First-principles data

hübnerite (WMnO4), spins alternating (001) planes by GGA-PBEsol => largest spin moment on one atom 4.235 μB, energy relative to the ferromagnetic start -56.52 meV per Mn atom [experiment: WMnO4 (P2/c): ordered moment = 4.6 μB (for Mn, at a low temperature, by neutron powder diffraction, on a polycrystal)]
MoW$_{2}$Nb (space group #10), ε$_{biax}$ = +2% in the (001) plane, all other strains zero by SevenNet-0 (machine-learned potential) => energy relative to the unstrained cell 21.97 meV/atom, mean in-plane stress, positive in tension 10.10 GPa